DFT results

Task: estimate the LDA result for rhombohedral MgBi2HfO6 (space group R3) (at the lattice parameters of MgBi2TiO6) (remark: doubtful).
Answer: reciprocal of the direction-averaged inverse hole effective mass 1.469 m0

Task: estimate the optB88-vdW result for orthorhombic Mg2Zn2S3Se (space group Amm2) (+2% biaxial strain parallel to (100)).
Answer: mean atomic volume 23.5 Å3/atom

Task: estimate the r²SCAN result for monoclinic TeMo3O12 (space group Pm) (remark: doubtful).
Answer: electronic density of states near the Fermi level (within about 0.4 eV) 0.071 states/eV per atom

Q: What does GGA-PBE give for orthorhombic FeSbAs (space group Pmn2_1) (-0.5% biaxial strain parallel to (001))?
A: The a-axis length is 3.031 Å, the length of lattice vector b is 5.534 Å, the lattice parameter c is 6.277 Å, the theoretical density is 7.965 g/cm3, the ⟨dNN⟩ is 2.436 Å and the shortest center-to-vertex distance in the Fe coordination polyhedron is 2.380 Å.

Q: What does GGA-PBE give for Sc2LaAlO6 (space group R3) (at 9 GPa)?
A: The a-axis length is 5.343 Å, the lattice parameter c is 14.11 Å, the theoretical density is 5.022 g/cm3, the ⟨dNN⟩ is 2.004 Å, the shortest center-to-vertex distance in the Al coordination polyhedron is 1.930 Å and the distance from Al to its farthest first-shell neighbor is 1.993 Å.

Q: What does r²SCAN give for tetragonal ZrAg (space group P4/mmm)?
A: The K0 is 107 GPa.

Task: estimate the GGA-PBEsol result for tetragonal WCo3PtFe3 (space group P-4m2).
Answer: theoretical density 12.81 g/cm3, ⟨dNN⟩ 2.532 Å, a-axis length 3.581 Å, lattice parameter c 7.313 Å and mean Fe-site bond distance (CN = 12) 2.555 Å

Task: estimate the GGA-PBEsol result for Si5C3Ge2 (space group I-4m2) (+1.6% biaxial strain in the (001) plane).
Answer: out-of-plane strain ε⊥ for the (001) orientation -1.617 %

Q: What does MACE-MPA-0 (machine-learned potential) give for pyrite-type NiAs2?
A: The lowest ω_opt(Γ) (< 0 if imaginary) is 94.27 cm-1.

Q: What does GGA-PBEsol give for monoclinic RuCo2NiSi8 (space group C2/m) (+1% (010) biaxial strain, out-of-plane dimension fixed)?
A: The computed band-gap energy is 0.00 eV.

Task: estimate the GFN1-xTB (tight binding) result for rhombohedral B2NP (space group R3m) (+1.5% (0001) biaxial strain, out-of-plane dimension fixed).
Answer: computed band-gap energy 1.03 eV

Task: estimate the GGA-PBE result for HfNiGe (space group F-43m).
Answer: reciprocal of the direction-averaged inverse hole effective mass 0.514 m0, modulus of rigidity (Hill average) 81.61 GPa, isotropic Young's modulus in the Voigt–Reuss–Hill (VRH) scheme 205.7 GPa, elastic stiffness c11 244.8 GPa and elastic stiffness c12 91.80 GPa

Q: What does GGA-PBE give for KAuO2 (space group Cmcm) (+1% uniaxial strain along [001])?
A: The computed band-gap energy is 1.35 eV.

Q: What does GGA-PBE give for rhombohedral CuInSSe (space group R3m) (under uniaxial strain of -0.5% in the [11-20] direction)?
A: The elastic strain energy is 0.140 meV per atom and the tension-positive uniaxial stress is -0.324 GPa.

Q: What does GGA-PBEsol give for Ta3CN2 (space group P-3m1)?
A: The E_f is -0.84 eV atom⁻¹.

Task: estimate the MACE-MPA-0 (machine-learned potential) result for orthorhombic Ag6AlSb (space group Pmm2).
Answer: lowest ω_opt(Γ) (< 0 if imaginary) 48.24 cm-1

Q: What does vdW-DF-C09 give for orthorhombic RbVFeO6 (space group Imma) (remark: doubtful: it includes the strain energy of another functional's geometry)?
A: The E_f is -1.83 eV atom⁻¹.

Task: estimate the EAM (force field) result for L10 FeNi (space group P4/mmm) (under uniaxial strain of -2% in the [110] direction).
Answer: lowest ω_opt(Γ) (< 0 if imaginary) 338.2 cm-1

Q: What does GGA-PBE give for tetragonal GeC (space group I-4m2) (remark: doubtful: it includes the strain energy of another functional's geometry)?
A: The E_f is 0.94 eV atom⁻¹.

Task: estimate the GGA-PBE result for layered LiNbO2 (+1% biaxial strain parallel to (0001)).
Answer: mean atomic volume 9.9 Å3/atom
When unstrained LiNbO2 (P63/mmc) is measured, the volume is 9.66 Å³/atom (diffraction).

Q: What does LDA give for AlBAs2 (space group Amm2)?
A: The electronic density of states near the Fermi level (within about 0.4 eV) is 0.117 states/eV per atom.

Task: estimate the GGA-PBE result for tetragonal Fe6PtNi5 (space group P4/mmm) (under uniaxial strain of +1.6% in the [110] direction).
Answer: mean atomic volume 11.9 Å3/atom

Q: What does LDA give for tetragonal Fe4AsPCl2 (space group P4mm)?
A: The magnetic moment per atom is 1.09 μB per atom.

Task: estimate the rSCAN result for orthorhombic MoAl (space group Cmmm) (uniaxial ε_[100] = +4.5%, ε⊥ = 0) (remark: doubtful).
Answer: mean carrier speed at the Fermi energy 6.079 10⁵ m/s

Q: What does GGA-PBE give for AlN (-4.5% (11-20) biaxial strain, out-of-plane dimension fixed)?
A: The static dielectric constant κ is 8.0.
Measurements on unstrained AlN (P63mc) find a static permittivity of 8.7 (ceramic, 298 K, at 1 kHz).

Q: What does r²SCAN give for cubic Ir3Ga (space group Pm-3m)?
A: The computed band-gap energy is 0.00 eV.

Q: What does rev-vdW-DF2 give for Sn3S2Se (space group C2/m) (-1% uniaxial strain along [001])?
A: The distance from Se to its farthest first-shell neighbor is 3.013 Å and the average Poisson strain is 0.307 %.

Task: estimate the HSE06@PBE result for trigonal La2YLuO6 (space group P3m1) (at 3 GPa).
Answer: computed minimum direct band gap 5.710 eV

Task: estimate the PBE+D3(BJ) result for 1T-PtSe2 (+1% biaxial strain parallel to (0001)) (remark: without LO-TO splitting).
Answer: maximum zone-center phonon frequency (no LO-TO splitting) 214 cm-1

Q: What does r²SCAN give for monoclinic Si8C5Ge3 (space group Cm)?
A: The shortest center-to-vertex distance in the Ge coordination polyhedron is 2.245 Å and the distance from Ge to its farthest first-shell neighbor is 2.332 Å.

Q: What does GFN1-xTB (tight binding) give for trigonal ordered Ge0.25Si0.75 (space group P3m1) (+2.4% biaxial strain parallel to (0001))?
A: The reciprocal of the direction-averaged inverse hole effective mass is 0.299 m0, the elastic strain energy is 13.31 meV per atom and the average in-plane stress (σxx + σyy)/2 (tensile > 0) is 3.745 GPa.

Q: What does PET-OMat-S (machine-learned potential) give for monoclinic Ni3Ag3Sn2 (space group Pm) (under uniaxial strain of +0.8% in the [100] direction)?
A: The mean atomic volume is 16.3 Å3/atom.